Computed values

When Rb2PbCl6 in Fm-3m is calculated with r²SCAN, the modulus of elasticity in shear is 7 GPa and the tensile modulus is 18 GPa.
When SnTi₃ in Pm3̄m is calculated with r²SCAN+rVV10, the calculated VBM–CBM gap is 0.00 eV.
When RbSF₅ in Pnma is calculated with r²SCAN+rVV10, the modulus of elasticity in shear is 8 GPa and the tensile modulus is 21 GPa.
When PbRbIO₆ in P6₃22 (gap: HSE06, wavelength: 589, thickness: 500) is calculated with r²SCAN with independent particles and HSE06's gap, at 589 nm, the index of refraction at λ = 589 nm (if hν is below the direct bandgap) is 1.84 and the birefringence at 589 nm (if below the direct band gap) is 0.117.
When defect chalcopyrite In₂ZnTe₄ is calculated with r²SCAN+rVV10, the static k value is 11.6.
When KCuHfS3 in Cmcm is calculated with r²SCAN, the ΔH_f is -1.48 eV per atom.
We ran Boltzmann equation in r²SCAN on ordered Sr₀.₂₅Ca₀.₇₅SnO₃ in Pm and found that its off-diagonal share of the lattice thermal conductivity at 300 K from r2SCAN Boltzmann transport is 11.70 %, its κ_L,max/κ_L,min at 300 K (r2SCAN, BTE) is 1.03, its 300 K lattice thermal conductivity (LTC) in the lowest-κ direction from r2SCAN Boltzmann transport calculations is 5.01 W/mK, its r2SCAN Boltzmann-equation mean phonon linewidth relative to frequency at 300 K is 2.26 % and its r2SCAN direction-averaged lattice thermal conductivity κ_L at 300 K is 5.11 W/mK.
We ran HSE on CdSnTeO6 in P312 and found that its ΔH_f is -1.26 eV per atom.
When Bi₂TeSe₂ in R3m is calculated with r²SCAN+rVV10, the κ_L along a at 300 K (BTE, r2SCAN) is 2.17 W/mK, the r2SCAN lattice thermal conductivity κ_L in the b direction at 300 K from the phonon Boltzmann equation is 2.17 W/mK, the κ_L along c at 300 K (r2SCAN-BTE) is 0.70 W/mK, the phonon mean free path at which the normalized cumulative κ_L reaches 0.5 (BTE with r2SCAN, T = 300 K) is 36.4 nm, the average lattice thermal conductivity κ_L at 300 K without isotope scattering (Boltzmann transport equation, r2SCAN) is 1.68 W/mK and the r2SCAN BTE 4ph share of heat-carrying phonon scattering at T = 300 K is 6.5 %. As measured, Bi2TeSe2 (R-3m) has a thermal conductivity of 1.45 W/(m K) (total, n-type) and a thermal conductivity of 1.45 W/(m K) (n-type, conductivity 8.3e4 S/m).
When CdHgPCl in Pna2₁ is calculated with HSE06 with spin-orbit coupling, the E_g,dir − E_g (HSE06+SOC) is 0.00 eV and the HSE06 band gap reduction due to spin-orbit coupling is -0.01 eV.
We ran r²SCAN on In₂La₄O in I4/mmm and found that its net magnetization is 0.00 μ_B/atom.
We ran r²SCAN with the coupling to phonons on Hf2Zn in I4/mmm and found that its γ (r2SCAN) is 6.87 mJ/(mol K²).
We ran Boltzmann equation in r²SCAN on Bi₂Mg₂Yb in P3̄m1 (remark: without scattering by electrons) and found that its κ_L,max/κ_L,min at 300 K (r2SCAN, BTE) is 1.34, its 300 K lattice thermal conductivity (LTC) in the lowest-κ direction from r2SCAN Boltzmann transport calculations is 3.41 W/mK and its direction-averaged lattice contribution to the thermal conductivity at 300 K from Boltzmann transport theory at the r2SCAN level is 3.80 W/mK. As measured, Bi2Mg2Yb (P-3m1) has a thermal conductivity of 2.62 W/(m K) (polycrystal, 295 K, less the electrons' part, measured total less Wiedemann-Franz electronic part).
We ran r²SCAN on LuMoO4 in P-1 (temperature: 300) and found that its lattice thermal conductivity along the most conductive direction at 300 K (BTE, r2SCAN) is 9.81 W/mK, its average lattice thermal conductivity κ_L at 300 K without isotope scattering (Boltzmann transport equation, r2SCAN) is 7.80 W/mK, its r2SCAN BTE 4ph share of heat-carrying phonon scattering at T = 300 K is 3.7 %, its phonon mean free path at which the normalized cumulative κ_L reaches 0.5 (BTE with r2SCAN, T = 300 K) is 42.6 nm, its κ_L along a at 300 K (BTE, r2SCAN) is 8.39 W/mK and its r2SCAN lattice thermal conductivity κ_L in the b direction at 300 K from the phonon Boltzmann equation is 7.94 W/mK.
When the ordered Cd₀.₇₅Zn₀.₂₅O(120) surface in Pmn2₁ is calculated with r²SCAN, the surface energy σ is 0.98 J m-2.
We ran r²SCAN, for one domain at 0 K on Bi24Ta2O41 in P222 and found that its absolute c-axis piezoelectric strain coefficient d_33 is 0.0 pC/N.
We ran Ziman's formula (on r²SCAN's electron-phonon coupling, with PBEsol's spin-orbit correction) on SnZn₂Ni₅ in Cmmm (spin-orbit: if heavy) and found that its temperature coefficient of the phonon-limited resistivity at 300 K (r2SCAN, with any spin-orbit correction) is 0.360 % per K.
When BaLaO in P4/nmm is calculated with r²SCAN, the highest magnetic moment on any atom is 0.15 μ_B and the absolute DOS spin polarization at E_F is 0.00 %.
When the (110) surface of Zr2Ag3 in P4/nmm is calculated with r²SCAN, the E_vac − E_F is 4.22 eV.
When Al17O21N3 in P1 is calculated with a calculation of effective masses (r²SCAN on HSE06's structure, without spin-orbit coupling), the electron DOS mass is 0.39 m₀, the valence-band DOS effective mass is 11.26 m₀, the avg. m_h* is 9.61 m₀, the minimum energy separation to the next conduction band for states near the CBM is 1.58 eV, the minimum directional electron effective mass is 0.39 m₀ and the maximum directional electron effective mass is 0.41 m₀.
We ran r²SCAN+rVV10, from the Fermi surface on Ta₂Te₃ in C2/m and found that its mean free-carrier plasma frequency ω_pl is 1.68 eV.
When scheelite WSrO₄ (temperature: 300) is calculated with HSE, the c-axis lattice thermal conductivity at 300 K from the Boltzmann transport equation with HSE06 is 2.50 W/mK. As measured, it has a thermal conductivity of 2.948 W/(m K) (scheelite, along c).
When Fe2MnSi in Fm-3m is calculated with r²SCAN, the B_0 is 223 GPa.
When TiB in Pnma is calculated with r²SCAN, the TDDFT absorption depth at 30.4 nm is 10.0 nm, the TDDFT absorption depth at 58.4 nm is 12.4 nm, the TD-DFT reflectivity R at λ = 30.4 nm is 1.46 % and the TD-DFT reflectivity R at λ = 58.4 nm is 24.1 %.